r2SCAN+rVV10 gives SiClF2 (space group P-1) a formation energy of -2.56 eV/atom. r2SCAN gives CuZnGa (space group F-43m) a shear modulus of 26.1 GPa and a modulus of elasticity in tension of 71.8 GPa. r2SCAN+rVV10 gives VO2(ClO2) (space group P2_1, monoclinic) a crystallographic density D_x of 3.16 g/cm³, an E_hull (compound itself excluded from the hull) of 200 meV atom⁻¹ and a cohesive energy of 4.25 eV/atom. HSE06 gives beta-hafnium nitride bromide (space group R-3m, rhombohedral) a calculated band gap of 2.78 eV. r2SCAN predicts that SrRh6SiSb3 (space group P-6m2) has a crystallographic density D_x of 9.54 g/cm³, an E_hull (compound itself excluded from the hull) of -9 meV atom⁻¹, a cohesive energy of 4.94 eV/atom and a D(E_F) of 0.36 per eV per atom. r2SCAN+rVV10 gives Li2HgPb (space group P4/mmm, tetragonal) a crystallographic density D_x of 8.93 g/cm³, an E_hull (compound itself excluded from the hull) of 6 meV atom⁻¹, a cohesive energy of 2.11 eV/atom and a D(E_F) of 0.29 per eV per atom. r2SCAN gives Na4UOS4 (space group I4/m, tetragonal) a volume of 25.1 Å^3/atom. a calculation of effective masses (r2SCAN on HSE06's structure, without spin-orbit coupling) gives Sr2BiNbO6 (space group Pc, monoclinic) an absolute VBM offset between spin channels of 0.00 eV. r2SCAN+rVV10 gives NaLiS (space group Pnma, orthorhombic) a volume of 16.8 Å^3/atom. an optimally tuned hybrid (PBE-based) gives K2CdCl2F2 (space group I4/mmm, tetragonal) a tuned fraction of short-range exact exchange of 48.6 % and a ⟨r²⟩ − ⟨r⟩² of the Wannier function used for tuning of 1.45 Å². r2SCAN+rVV10 gives NaAlSiO4 (space group Pna21) a total (electronic + ionic) dielectric constant of 4.9. Experiment gives NaAlSiO4 (nepheline, P63) a static permittivity of 6.2 (at 50 Hz). PBEsol predicts that Na5H(OH)4 (space group Cc, monoclinic) has a formation energy of -1.18 eV/atom. r2SCAN gives Suzuki-type Li6MgCl8 a calculated band gap of 6.96 eV. r2SCAN predicts that NbCuBe4 (space group F-43m, cubic) has a volume of 10.4 Å^3/atom. a learned potential, which relaxed it where DFT didn't predicts that Nb3Rh4Pd2B6 (space group P1, triclinic) has a relaxed volume (MLIP only) of 11.24 Å^3/atom, an energy of formation from structural optimisation using only a machine-learning force field of -0.512 eV/atom and an energy above the convex hull after relaxation with a machine-learned potential alone of 67 meV atom⁻¹. HSE06+D3 predicts that CdI2-type tin diselenide has a volume of 24.6 Å^3/atom. Experiment gives it a volume of 25.73 Å³/atom (diffraction). r2SCAN predicts that BaHg2 (space group P6/mmm, hexagonal) has a phonon-limited resistivity at room temperature along the most conductive direction (r2SCAN) of 48.02 uOhm cm, a r2SCAN electrical resistivity anisotropy ratio (max/min) of 1, a phonon-limited resistivity at 77 K from the Ziman formula (r2SCAN) of 11.51 uOhm cm, a r2SCAN phonon-limited TCR at room temperature of 0.337 % per K, an electron transport lifetime τ_tr at room temperature (Drude model, r2SCAN) of 5.9 fs and a Drude plasma frequency calculated with r2SCAN of 4.15 eV. PBEsol predicts that CsAgO2 (space group Cmcm, orthorhombic) has a net spin moment of 0.00 μB/atom. G₀W₀@r2SCAN (with r2SCAN's spin-orbit coupling added) predicts that CdGa2Ge2Te2Br2 (space group P-3m1, trigonal) has a calculated min. direct gap (G0W0, incl. SOC) of 1.57 eV and a calculated direct QP gap minus fundamental QP gap (G_0W_0, SOC included) of 0.00 eV. r2SCAN+rVV10 predicts that In2ZrS4Cl2 (space group C2/m) has an electron effective mass for density of states calculations of 3.11 m₀, an electron effective mass in the lightest direction of 0.82 m₀, a m*_e along the heaviest axis of 3.93 m₀, an energy separation to the next conduction band at the CBM of 0.78 eV, a valence-band DOS effective mass of 1.84 m₀ and an effective hole mass m_h* along the direction of smallest mass of 0.39 m₀. DD-r2SCANH with spin-orbit coupling predicts that CaGa2SiO6 (space group P2_1/c, monoclinic) has an E_g^dir − E_g (DD-r2SCANH) of 0.00 eV. isotropic Eliashberg theory in PBEsol predicts that W2MoTc (space group Fm-3m, cubic) has a superconducting transition temperature from isotropic Eliashberg theory of 9.1 K. r2SCAN predicts that PdGe2 (space group Pa-3) has a volume of 18.6 Å^3/atom. r2SCAN+rVV10 gives Tl2BaSe2 (space group P-3m1, trigonal) a crystallographic density D_x of 6.78 g/cm³, an E_hull (compound itself excluded from the hull) of 27 meV atom⁻¹ and a cohesive energy of 3.66 eV/atom.